Calculations on Ga2In3PAs4 (Imm2) with PET-OMat-S (machine-learned potential) yield a V/N of 26.6 A^3/atom.

Calculations on ordered InP0.75As0.25 (P-43m) with DFT-PBEsol yield a V/N of 26.1 A^3/atom.

With PET-MAD-S 1.6 (machine-learned potential), we obtain for ordered Mg0.2Cd0.8Se (R3m) a V/N of 28.3 A^3/atom.

Calculations on RhMo2S2Se4 (P3m1) with r2SCAN+rVV10 yield a V/N of 20.5 A^3/atom.

Calculations on CaSc2Au3 (P4/mmm) with rev-vdW-DF2 yield a V/N of 20.6 A^3/atom.

Calculations on InCu4Mn (F-43m) (+3% uniaxial strain parallel to [110]) with hybrid DFT (HSE06) yield a V/N of 14.6 A^3/atom.

Calculations on Sn2Cu (I4/mcm) with MS1 yield a V/N of 20.3 A^3/atom.

Calculations on AlSb (P42/mnm) with DFT-PBEsol yield a V/N of 30.9 A^3/atom. Measurements on AlSb (F-43m) find a volume of 28.86 Å³/atom (diffraction).

Calculations on Ra4S3O (C2/m) with r2SCAN+D4 yield a V/N of 31.8 A^3/atom.

Calculations on In5As4Sb (Imm2) with r2SCAN+D3(BJ)-ATM yield a V/N of 29.4 A^3/atom.

With DFT-PBEsol, we obtain for Y2BiTe (R-3m) a V/N of 29.3 A^3/atom.

With optPBE-vdW, we obtain for AuTaHf2 (P4/mmm) a V/N of 19.9 A^3/atom.

With DFT-PBEsol, we obtain for SnHf3CGe3 (P3m1) (remark: doubtful: it relaxed to a cell whose proportions differ from the given one's by over 8%) a V/N of 23.6 A^3/atom.

Calculations on In5As2Sb3 (R3m) with DFT-PBEsol yield a V/N of 32.0 A^3/atom.

Calculations on BiAlCdTe (Cm) with r2SCAN+D3(BJ)-ATM yield a V/N of 33.1 A^3/atom.

With DFT (r2SCAN), we obtain for Zn4MgS3Se2 (R3m) (+2.4% uniaxial strain parallel to [1-100]) a V/N of 21.7 A^3/atom.

With DFT-PBEsol, we obtain for TlZr2 (I4/mmm) a V/N of 22.1 A^3/atom.

With DFT (LDA), we obtain for ZrBi2CaO6 (R3) a V/N of 14.5 A^3/atom.

Calculations on ordered Cs2Te0.5Se0.5 (P4/mmm) with HISS+SOC yield a V/N of 54.3 A^3/atom.

With MACE-MPA-0+D3(BJ) (machine-learned potential), we obtain for ScLiSe2 (P-3m1) a V/N of 19.7 A^3/atom.

Calculations on YCaS2 (R-3m) with DFT (r2SCAN) yield a V/N of 21.9 A^3/atom.

Calculations on InCdTi10 (C2/m) (-1% uniaxial strain parallel to [100]) with PET-OMAD-S (machine-learned potential) (remark: doubtful: it relaxed to a cell whose proportions differ from the given one's by over 8%) yield a V/N of 17.1 A^3/atom.

With hybrid DFT (HSE06), we obtain for TaLaBa2O6 (R-3) a V/N of 16.1 A^3/atom.

Calculations on PbCaAg2Cl6 (R3) with DFT-PBEsol yield a V/N of 25.8 A^3/atom.

With DFT (r2SCAN), we obtain for NbRuPdCu (Pmmm) a V/N of 14.3 A^3/atom.

With AM05, we obtain for Be2LiNaSb2 (P-3m1) (+1.2% uniaxial strain parallel to [11-20]) a V/N of 19.7 A^3/atom.

With DFT-PBEsol, we obtain for Ni2Y2Te (P-6m2) (ε_biax = -1% in the (0001) plane) a V/N of 21.2 A^3/atom.

With DFT-PBEsol, we obtain for ZnGeP2 (Pna2_1) a V/N of 19.7 A^3/atom. When ZnGeP2 (I-42d) is measured, the volume is 20.05 Å³/atom (diffraction).

Calculations on PbYAgS2Se (Cmcm) with r2SCAN+rVV10+SOC yield a V/N of 23.6 A^3/atom.

Calculations on VMo (Pm-3m) with DFT-PBEsol yield a V/N of 14.0 A^3/atom.

With DFT (r2SCAN), we obtain for Ga2Ir2Gd (I4/mmm) (+2% uniaxial strain parallel to [001]) a V/N of 18.0 A^3/atom.

Calculations on TaPt (P4/mmm) with PET-OMat-S (machine-learned potential) yield a V/N of 16.4 A^3/atom.